Computed values

We ran evGW0@r2SCAN on h-BN (P63/mmc) (+3.6% uniaxial strain along [1-100]) and found that its calculated band gap Eg is 5.86 eV. Measurements on unstrained BN (h-BN, P63/mmc) find a band gap of 6.1 eV.

When MgMn3SeTe3 (C2) is calculated with AM05, the calculated band gap Eg is 1.35 eV.

We ran HSE06 hybrid DFT on ordered In0.75Al0.25As0.75P0.25 (R3m) and found that its calculated band gap Eg is 0.95 eV.

When ZrVW (Imma) is calculated with DFT (PBEsol), the calculated band gap Eg is 0.00 eV.

When KLiO (I4/mmm) is calculated with DFT-LDA, the calculated band gap Eg is 1.55 eV.

We ran DFT-LDA on ordered Hg0.4Zn0.6Se0.2Te0.8 (R3m) (at the lattice parameters of Cd2Zn3SeTe4) and found that its calculated band gap Eg is 0.00 eV.

We ran LAK on ReAlGe (P4/nmm) and found that its calculated band gap Eg is 0.54 eV.

We ran HSEsol+SOC on LaNi2P2 (I4/mmm) (+2% (001) biaxial strain) and found that its calculated band gap Eg is 0.00 eV. Experimentally, unstrained LaNi2P2 (I4/mmm) has a band gap of 0 eV (metallic, no gap).

When CdSnF6 (P312) (at the lattice parameters of MgSnF6) is calculated with DD-RSH-CAM, the calculated band gap Eg is 10.00 eV.

When LaFClI (R3m) (-1.5% (0001) biaxial strain) is calculated with DFT-LDA, the calculated band gap Eg is 2.70 eV.

We ran HSE06 hybrid DFT on Pb2ZrTiO6 (Cm) (-4.5% biaxial strain in the (010) plane, other dimensions held) and found that its calculated band gap Eg is 3.35 eV.

We ran HSE06 hybrid DFT on B5N3PAs (Imm2) (+0.75% shear, axes [001] and [100]) and found that its calculated band gap Eg is 1.20 eV.

When Al3NAs2 (I-4m2) is calculated with evGW@r2SCAN, the calculated band gap Eg is 1.31 eV.

When ordered Sc0.5Al0.5N (Pmn2_1) is calculated with HSEsol, the calculated band gap Eg is 3.72 eV.

When HfTi3Ga4Sb4 (I4mm) is calculated with vdW-DF-cx, the calculated band gap Eg is 0.00 eV.

When ScHfRuPt (F-43m) is calculated with HSE06 hybrid DFT, the calculated band gap Eg is 0.00 eV.

We ran MS2 on ScRhAu2 (P4/mmm) and found that its calculated band gap Eg is 0.00 eV.

We ran DFT (PBEsol) on Si11C (P3m1) and found that its calculated band gap Eg is 0.00 eV.

When BeZnO2 (I-42d) (+1.5% biaxial strain in the (100) plane) is calculated with DFT (PBEsol), the calculated band gap Eg is 2.70 eV.

When CaSnSe2 (R-3m) (at the lattice parameters of SrSnSe2) is calculated with r2SCAN meta-GGA, the calculated band gap Eg is 1.32 eV.

We ran r2SCAN-L on Cu3AsSe4 (P-43m) and found that its calculated band gap Eg is 0.00 eV. Experiment gives Cu3AsSe4 (I-42m) a band gap of 0.88 eV (298 K).

We ran GW (G0W0 from r2SCAN) on Mg2ZnO3 (I4/mmm) (+2.4% [110] uniaxial strain) and found that its calculated band gap Eg is 4.76 eV.

We ran BEEF-vdW on RhPdZnGa (P4mm) and found that its calculated band gap Eg is 0.00 eV.

When CaAuO2 (C2/m) is calculated with r2SCAN meta-GGA, the calculated band gap Eg is 1.52 eV.

We ran r2SCANh on CaCu2SiTe4 (I-42m) and found that its calculated band gap Eg is 1.73 eV.

We ran DFT (PBEsol) on Li2PtS2 (Cmc21) and found that its calculated band gap Eg is 0.95 eV.

When ordered AlP0.5Sb0.5 (P3m1) (P = 1 GPa) is calculated with WC, the calculated band gap Eg is 0.28 eV.

We ran HSE06 hybrid DFT on SrZnP (C2/m) and found that its calculated band gap Eg is 1.03 eV.

We ran PBEsol+SOC on InGe (Fd-3m) and found that its calculated band gap Eg is 0.00 eV.

We ran B3LYP on BeHgMg2S4 (R3m) and found that its calculated band gap Eg is 2.56 eV.

We ran HSEsol on SnGeSi3 (R3m) and found that its calculated band gap Eg is 0.32 eV.

We ran RS-DDH on CdSiP2 chalcopyrite (+3.6% [110] uniaxial strain, lateral dimensions fixed) and found that its calculated band gap Eg is 1.84 eV. In experiments on unstrained CdSiP2 (I-42d), the band gap is 2.2 eV.